{"formula": "ZrS2", "sg": "R-3m", "observed": "ZrS2 (P-3m1): bulk modulus = 32.7 GPa (powder, synchrotron XRD without pressure medium)", "xc": "r²SCAN+D3(BJ)", "bulk modulus [GPa]": 37}
{"formula": "Al5As4P", "sg": "I-4", "xc": "GFN1-xTB (tight binding)", "shear modulus (Hill average) [GPa]": 30.12, "Young's modulus (Hill average) [GPa]": 78.73, "elastic constant C11 [GPa]": 101.1, "elastic constant C12 [GPa]": 47.42, "elastic constant C13 [GPa]": 55.35, "elastic constant C33 [GPa]": 93.60}
{"formula": "tetragonal GeSc2Te4", "sg": "I-4m2, #119", "xc": "DFT (PBEsol)", "formation energy [eV/atom]": -0.82}
{"formula": "rhombohedral UCo3", "sg": "R-3m, #166", "xc": "DFT-LDA", "density of states within about 0.4 eV of the Fermi level [states/eV per atom]": 1.540}
{"formula": "tetragonal LaCoSn6", "sg": "P4/mmm, #123", "case": "at p = 1.5 GPa", "xc": "HSE06 hybrid DFT", "density of states within about 0.2 eV of the Fermi level [states/eV per atom]": 0.560}
{"formula": "CaCrMnP2", "sg": "I-4m2", "xc": "MS-PBEl", "remark": "doubtful: it includes the strain energy of another functional's geometry", "formation energy [eV/atom]": -0.64}
{"formula": "tetragonal Pb2HfZrO6", "sg": "P4/mmm, #123", "xc": "rSCAN", "remark": "doubtful: it includes the strain energy of another functional's geometry", "formation energy [eV/atom]": -2.79}
{"formula": "Pt3Ni2CuAl6", "sg": "Cmmm", "case": "-2.25% biaxial strain in the (001) plane, other dimensions held", "xc": "r2SCAN meta-GGA", "density of states within about 0.4 eV of the Fermi level [states/eV per atom]": 0.332, "energy relative to the unstrained cell [meV/atom]": 16.95, "mean in-plane stress, positive in tension [GPa]": -9.375}